First-principles data

## TlPbI3 in Cmcm
BLYP results
calculated band gap E<sub>g</sub>: 2.24 eV
observed: band gap 2.23 eV (powder, 295 K, diffuse reflectance)

## lithium strontium aluminum nitride (LiSrAl<sub>3</sub>N<sub>4</sub>) in P-1, triclinic
HSE06+D3 results
calculated minimum direct band gap: 4.44 eV

## intermetallic GdPdBi in F-43m, cubic
r2SCAN+rVV10 results
remark: in its own antiferromagnetic order
magnetization M: 0.00 Bohr magnetons per atom

## GaGd<sub>4</sub>S<sub>9</sub>Sb in Aea2, orthorhombic
HSE06+D3 results
Gd spin moment: 6.98 μ_B

## zirconium germanide (Zr<sub>5</sub>Ge<sub>3</sub>) in P6<sub>3</sub>/mcm, hexagonal
r2SCAN0 results
V/N: 19.6 Å^3/atom

## yttrium iron boride (Y<sub>2</sub>Fe<sub>14</sub>B) in P4<sub>2</sub>/mnm, tetragonal
HSEsol results
Y spin moment: 0.48 μ_B
Fe spin moment: 3.13 μ_B
B spin moment: 0.31 μ_B
observed: ordered moment 2.44 μB (for Fe, 20 K, 4c site, neutron diffraction)

## brucite Mg(OH)2 in P-3m1
HSE06+D3 results
remark: without LO-TO splitting
highest phonon wavenumber at q = 0 (without LO–TO splitting): 3901 cm⁻¹
observed: highest zone-centre phonon 3697 cm⁻¹ (brucite, powder, FTIR)

## osmium germanide (OsGe<sub>2</sub>) in C2/m, monoclinic
rVV10 results
length of lattice vector a: 9.185 Å
b-axis lattice constant: 3.171 Å
lattice parameter c: 7.851 Å
beta: 119.18 deg

## Al<sub>2</sub>MgO<sub>4</sub> spinel in Fd-3m, cubic
PET-OMat, harmonic, on a structure that the potential relaxed and DFT didn't results
remark: without LO-TO splitting
highest phonon wavenumber at q = 0 (without LO–TO splitting): 734 cm⁻¹
observed: highest zone-centre phonon 768 cm⁻¹ (cubic spinel, single crystal, confocal Raman)

## rubidium copper titanium sulfide (Rb<sub>2</sub>Cu<sub>2</sub>TiS<sub>4</sub>) in P4<sub>2</sub>/mcm, tetragonal
B3LYP results
E<sub>form</sub>: -1.27 eV per atom

## Co2VGa in Fm-3m
optB86b-vdW results
length of lattice vector a: 5.720 Å
observed: a = 5.779 Å

## triclinic CuWO4 in P-1
DFT (PBEsol) results
calculated minimum direct band gap: 0.60 eV

## AlB2-type B<sub>2</sub>Cr in P6/mmm, hexagonal
hybrid DFT (HSE06) results
isotropic modulus of rigidity: 211 GPa
isotropic Young's modulus: 490 GPa
Poisson's ratio (polycrystalline average): 0.160
elastic stiffness constant C<sub>11</sub>: 651 GPa
elastic stiffness constant C<sub>12</sub>: 109 GPa
elastic stiffness constant C<sub>13</sub>: 77.9 GPa
observed: shear modulus 175 GPa (single crystal, 300 K, rectangular parallelepiped resonance), Young's modulus 540 GPa, Poisson's ratio 0.207 (300 K, Hill average of measured elastic constants), C11 583.7 GPa (single crystal, 300 K, rectangular parallelepiped resonance), C12 117.3 GPa (single crystal, 300 K, rectangular parallelepiped resonance), C13 119.7 GPa (single crystal, 300 K, rectangular parallelepiped resonance)

## greenockite (CdS)
hybrid DFT (HSE06) results
remark: the highest polar mode's
zone-center TO phonon frequency: 230 cm⁻¹
observed: zone-centre TO phonon 241 cm⁻¹ (hexagonal)

## rock-salt YbSe in Fm-3m
r2SCAN+D3 results
E<sub>form</sub>: -2.31 eV per atom
observed: formation enthalpy -443.9 kJ/mol (298 K, mean of second and third law, EuSe thermal functions used, Knudsen weight loss)

## AlO<sub>3</sub>Sc perovskite in Pnma, orthorhombic
SCAN results
elastic stiffness constant C<sub>33</sub>: 419 GPa
elastic stiffness constant C<sub>44</sub>: 130 GPa
elastic stiffness constant C<sub>66</sub>: 170 GPa